Compound	Space group	System	Method	Result	experimental value
tetragonal barium hafnium sulfide (Ba₂HfS₄)	No. 139	-	PBEsol+SOC	computed lowest direct bandgap 0.778 eV	-
stannite-type SnZnAg₂S₄	-	-	DFT-HSE06	computed lowest direct bandgap 1.443 eV	-
CaAu2GeS4	I222	-	PBEsol+D3(BJ)	computed lowest direct bandgap 1.505 eV	-
rhombohedral lead titanium oxide (PbTiO₃)	No. 160	-	r2SCAN+rVV10	computed lowest direct bandgap 2.540 eV	-
monoclinic ordered Mg₀.₇₅Cd₀.₂₅O	No. 12	-	DFT-HSE06	computed lowest direct bandgap 4.402 eV	-
orthorhombic cesium yttrium zinc selenide (CsYZnSe₃)	No. 63	on the lattice of CsYCdSe3	DFT-r2SCAN	computed lowest direct bandgap 2.687 eV	unstrained CsYZnSe3 (Cmcm): band gap 2.41 eV ((010) face, optical)
tetragonal ordered ZnSe₀.₅Te₀.₅	No. 115	-	DD-RSH-CAM	computed lowest direct bandgap 2.176 eV	ZnSe0.5Te0.5 (alloy, F-43m): band gap 2.3 eV
monoclinic aluminum scandium indium nitride (AlScIn₂N₄)	No. 8	-	HSE03	computed lowest direct bandgap 2.792 eV	-
α-GeTe	R3m	+0.75% shear strain between [0001] and [1-100]	DFT-r2SCAN	computed lowest direct bandgap 0.858 eV	-
rhombohedral potassium sodium calcium bromide (KNaCa₂Br₆)	No. 146	on the lattice of KNaSr2Br6	DD-PBE0+SOC	computed lowest direct bandgap 7.044 eV	-
tetragonal HgCuAgSiS₄	No. 82	-	B3PW91	computed lowest direct bandgap 1.825 eV	-
trigonal Al₂InPAs₂	No. 156	+2% uniaxial strain along [0001], other dimensions held	DD-PBE0	computed lowest direct bandgap 1.282 eV	-
orthorhombic zirconium sulfide (ZrS₂)	No. 61	-	evGW@r2SCAN	computed lowest direct bandgap 1.950 eV	-
wurtsalt ZnZrN2	P3m1	at 2.5 GPa	GLLB-SC	computed lowest direct bandgap 4.087 eV	-
hexagonal Ca₃SeC₃	No. 187	-	HISS	computed lowest direct bandgap 3.094 eV	-
trigonal Cd₂PbSSe₂	No. 164	-	B3LYP	computed lowest direct bandgap 1.991 eV	-
rhombohedral magnesium oxide (MgO)	No. 160	-	DFT-HSE06	computed lowest direct bandgap 5.238 eV	MgO (rocksalt, Fm-3m): band gap 7.77 eV (300 K)
trigonal scandium silver telluride (ScAgTe₂)	No. 156	-	DFT-HSE06	computed lowest direct bandgap 1.840 eV	-
rhombohedral perovskite NbKO₃	-	+4.5% shear strain between [11-20] and [1-100]	r2SCANh	computed lowest direct bandgap 4.223 eV; elastic strain energy 6.147 meV atom⁻¹; shear component of the stress tensor 3.494 GPa	-
tetragonal Zr₃SiO₈	No. 121	on the lattice of Zr3GeO8	DFT-HSE06	computed lowest direct bandgap 5.729 eV	-
tetragonal lithium silver gallium sulfide (LiAgGa₂S₄)	No. 121	-1.2% biaxial strain in the (001) plane	DFT-HSE06	computed lowest direct bandgap 2.664 eV; elastic strain energy 1.745 meV atom⁻¹; average in-plane stress (tensile positive) -1.139 GPa	-
monoclinic SnCdAg₂STe₃	No. 8	-2% uniaxial strain along [010]	evGW0@r2SCAN	computed lowest direct bandgap 0.528 eV	-
BeCd2S3	P3m1	-	DFT-HSE06	computed lowest direct bandgap 2.531 eV	-
chalcopyrite InLiS₂	-	-	evGW0@r2SCAN	computed lowest direct bandgap 3.975 eV	InLiS2 (Pna21): band gap 3.6 eV
rhombohedral barium gold antimonide (Ba₂AuSb)	No. 166	-	DFT-r2SCAN	computed lowest direct bandgap 1.244 eV	-
triclinic CdZn₃Be₂Se₄Te₂	No. 1	-	DFT-r2SCAN	computed lowest direct bandgap 1.992 eV	-
rhombohedral indium gallium oxide (InGaO₃)	No. 155	-	HISS	computed lowest direct bandgap 4.563 eV	InGaO3 (β-Ga2O3 type, C2/m): band gap 3.3 eV (approximate)
rhombohedral AgCNS	No. 160	+1% uniaxial strain along [1-100]	DFT-HSE06	computed lowest direct bandgap 3.786 eV	-
Sn3GeO8	P-4m2	+1% biaxial strain in the (110) plane	GW (G0W0@r2SCAN)	computed lowest direct bandgap 3.562 eV	-
tetragonal ZnAgSbO₄	No. 82	-	DFT-HSE06	computed lowest direct bandgap 2.463 eV	-
orthorhombic MgGeAs₂	No. 33	-	TASK	computed lowest direct bandgap 1.984 eV	-
monoclinic scandium indium tungsten nitride (ScInW₂N₆)	No. 6	-1% biaxial strain in the (100) plane	HSEsol	computed lowest direct bandgap 2.541 eV; elastic strain energy 2.058 meV atom⁻¹; average in-plane stress (tensile positive) -2.373 GPa	-